Calculated properties

Task: estimate the HSE06 result for the (110) surface of CaY2Au2CuIn3 in Amm2 (3.6 Å film).
Answer: vacuum work function 3.16 eV

Q: What does r2SCAN-L give for lanthanum indium oxide (La$_3$InO) in R-3m?
A: The DOS within ~0.4 eV of E$_F$ is 0.720 states/eV per atom.

Task: estimate the r2SCAN result for a W substitutional on Nb (WNb) in hafnium niobium copper silicide (HfNbCuSi$_2$) in C2/m (1 of 6 replaced).
Answer: cell length a 9.644 angstrom, lattice parameter b 3.800 angstrom, lattice constant c 9.330 angstrom, doped-site bond distance d$_{avg}$, averaged over the 8 nearest neighbours 2.748 angstrom and relative variation of the volume per atom -0.736 %

Q: What does vdW-DF-C09 give for a Ni substitutional on Mg (NiMg) in zinc-blende MgSe in F-43m (1 of 27 replaced)?
A: The cell spin magnetic moment is 2 Bohr magnetons and the maximum local spin moment is 1.364 Bohr magnetons.

When bulk Cu2GeS3 (Cc) is measured, the band gap is 1.59 eV (exciton photoluminescence).
Task: estimate the HSE12s result for a (010)-oriented Cu$_2$GeS$_3$ surface in Fdd2 (slab thickness = 16.7 Å).
Answer: calculated E$_g$ 1.59 eV

When CdTe (F-43m) is measured, the volume is 34.01 Å³/atom (diffraction).
Task: estimate the PET-OMat-S (machine-learned potential) result for wurtzite CdTe.
Answer: atomic volume 36.4 Å³ per atom

Q: What does r2SCAN give for Hf6RuAl2 in P-62m?
A: The cell length a is 7.937 angstrom and the lattice constant c is 3.277 angstrom.

Task: estimate the HSE06 result for P substituting for C in Ti3AlC2 in P63/mmc (1 in 16).
Answer: ΔE$_{sub}$ 1.26 eV

Q: What does SevenNet-l3i5 (machine-learned potential) give for lanthanum platinum gallium germanide (La$_2$Pt$_2$GaGe$_5$) in Amm2?
A: The modulus of rigidity (Hill average) is 19.93 GPa, the polycrystalline Young's modulus (Hill) is 55.99 GPa, the highest Γ-point phonon frequency of the simulation cell is 246.9 cm⁻¹, the ΔH$_{mix}$ relative to LaPtGa$_3$ (I4mm) and LaPtGe$_3$ (I4mm) is -8.909 meV/atom, the isotropic Poisson ratio (VRH) is 0.404 and the polycrystalline longitudinal sound velocity is 3.748 km s⁻¹.

Q: What does vdW-DF give for a (110) slab of Ir-Rh compound Ir$_3$Rh$_2$ in I4/mmm (slab thickness = 3.8 Å) (remark: doubtful: it includes the strain energy of another functional's geometry)?
A: The surface energy is 2.64 J/m².

Q: What does HSE06+D3(BJ) give for a sheet of ZrSeTe in C2/m (2 layers)?
A: The calculated smallest valence-to-conduction band gap at the same k-point is 0.535 eV.

Task: estimate the PET-OMat-S (machine-learned potential) result for vanadium tin sulfide (VSnS$_4$) in P2$_1$/c.
Answer: modulus of rigidity (Hill average) 37.94 GPa, polycrystalline Young's modulus (Hill) 93.57 GPa, isotropic Poisson ratio (VRH) 0.233, polycrystalline longitudinal sound velocity 5.109 km s⁻¹, S-wave velocity of the polycrystalline material 3.014 km s⁻¹ and Debye temperature Θ$_D$ from the average sound velocity 367.9 K

Q: What does LDA give for a neutral Te-on-Pb antisite (TePb) in Pb$_2$CdSeTe$_2$ in P-3m1 (24-atom supercell, referenced to the pure elements) (remark: doubtful: it includes the strain energy of another functional's geometry)?
A: The defect formation energy is 1.20 eV.

Q: What does r2SCAN+D3(BJ) give for an ultrathin sheet of HfSTe in P2$_1$/m (1-layer)?
A: The VBM depth below vacuum is 5.06 eV.

Q: What does PBEsol give for a (001) slab of Fe-Al compound Fe$_2$Al in I4$_1$/amd (slab thickness = 16.7 Å)?
A: The vacuum work function is 4.46 eV.

Task: estimate the r2SCAN result for a neutral Mg vacancy (site 2 of 3) in Mg3CdZn2S6 in Cm (36-atom cell).
Answer: average outward relaxation of the first-neighbor shell around the defect -0.021 angstrom and maximum host-atom displacement Δr$_{max}$ 0.114 angstrom

Q: What does HSE06 give for a (100)-oriented La$_3$Si$_2$C$_2$ surface in I4/mmm (slab thickness = 9.5 Å) (remark: doubtful: it includes the strain energy of another functional's geometry)?
A: The surface energy is 1.22 J/m².

Q: What does r2SCAN give for a (100) slab of strontium manganese antimonide (SrMnSb$_2$) in P4/nmm (slab thickness = 8.7 Å) (remark: not the ground state)?
A: The magnetization M is 0.83 Bohr magnetons per atom.

Q: What does rev-vdW-DF2 give for a (100) slab of cesium copper fluoride (CsCuF$_3$) in I4/mcm (slab thickness = 6.5 Å) (remark: doubtful)?
A: The DOS within ~0.2 eV of E$_F$ is 0.218 states/eV per atom.

Q: What does HSE06 give for a (100) slab of Lu-Cu-In compound Lu$_2$Cu$_2$In in P4/mbm (slab thickness = 3.6 Å)?
A: The DOS within ~0.2 eV of E$_F$ is 0.637 states/eV per atom.

Q: What does rMS-RPBEl give for a neutral vacant Sr site (VSr) (next to 2 Ag, 2 Ge and 8 Si) in Sr$_2$AgGeSi$_2$ in Fmmm (24-site supercell)?
A: The DOS within ~0.4 eV of E$_F$ is 0.326 states/eV per atom.

Task: estimate the DD-r2SCANH result for a neutral Pt vacancy (4-fold site) in RbPt2Se3 in R-3m (24-atom cell).
Answer: calculated max. energy gap near E$_F$ 0.467 eV

Q: What does optPBE-vdW give for a film with its surfaces parallel to the (010) planes of Ga (thickness ≈ 12 Å) (remark: doubtful)?
A: The DOS within ~0.2 eV of E$_F$ is 0.411 states/eV per atom.

Task: estimate the PBEsol result for a (010) slab of tantalum iron germanide (TaFeGe) in Pnma (slab thickness = 3.8 Å).
Answer: mean distance to the closest neighbouring atom 2.451 angstrom, extent of the slab's atomic coordinates along the surface normal 2.586 angstrom and closest atom–atom distance 2.424 angstrom